Experiment gives ZnCl2 (Pna21) a formation enthalpy of -415.1 kJ/mol, or -1.434 eV per atom (at 298 K). ZnCl$_{2}$ in C2/m was studied in optB88-vdW, where its E$_{form}$ equals -1.36 eV/atom.

Within LDA, Ge$_{2}$Sc$_{2}$S$_{5}$ in P-3m1 is found to have an E$_{form}$ of -1.33 eV/atom.

Ba2SbTaO6 in P4/mmm was studied in PW91 (remark: doubtful: it includes the strain energy of another functional's geometry), where its E$_{form}$ equals -2.53 eV/atom.

W$_{4}$MoC$_{5}$ in Cm was studied in r²SCAN, where its E$_{form}$ equals -0.22 eV/atom.

Within PBE+U, NiHfNb$_{2}$O$_{8}$ in P2 is found to have an E$_{form}$ of -2.99 eV/atom.

FeCoB2 in Pmn21 was studied in LDA (remark: doubtful: it includes the strain energy of another functional's geometry), where its E$_{form}$ equals -0.52 eV/atom.

Zr$_{2}$TaCo$_{2}$Si$_{3}$ in Cmc2$_{1}$ was studied in PBE (remark: doubtful: it includes the strain energy of another functional's geometry), where its E$_{form}$ equals -0.79 eV/atom.

Ag$_{3}$Cu$_{3}$Sn$_{2}$ in Pm was studied in PBE+D3(BJ) (remark: doubtful: it includes the strain energy of another functional's geometry), where its E$_{form}$ equals 0.02 eV/atom.

Within PBE, Co$_{2}$NiSi$_{6}$ in I4/mmm is found to have an E$_{form}$ of -0.46 eV/atom.

TaNb$_{2}$C$_{3}$ in I4/mmm was studied in PBE (remark: doubtful: it includes the strain energy of another functional's geometry), where its E$_{form}$ equals -0.66 eV/atom.

NiSnCl$_{6}$ in R3 was studied in rev-vdW-DF2, where its E$_{form}$ equals -0.97 eV/atom.

Ga$_{4}$Sb$_{3}$N in P-43m was studied in r²SCAN, where its E$_{form}$ equals -0.01 eV/atom.

In experiments on In2Te3 (F-43m), the formation enthalpy is -47.4 kcal/mol (298 K, combustion calorimetry). In2Te3 in I41/amd was studied in PBE+D3(BJ), where its E$_{form}$ equals -0.15 eV/atom.

NaVPO$_{5}$ in C2/c (ferromagnetic) was studied in PBEsol, where its E$_{form}$ equals -2.40 eV/atom.

In the lab, SiO2 (P41212) shows a formation enthalpy of -909.5 kJ/mol (α-cristobalite, 298 K). α-cristobalite SiO$_{2}$ in P4$_{1}$2$_{1}$2 was studied in WC, where its E$_{form}$ equals -2.79 eV/atom.

In experiments on SrTiO3 (Pm-3m), the formation enthalpy is -400.9 kcal/mol (298 K). Within PBE, SrTiO$_{3}$ in P4mm is found to have an E$_{form}$ of -3.16 eV/atom.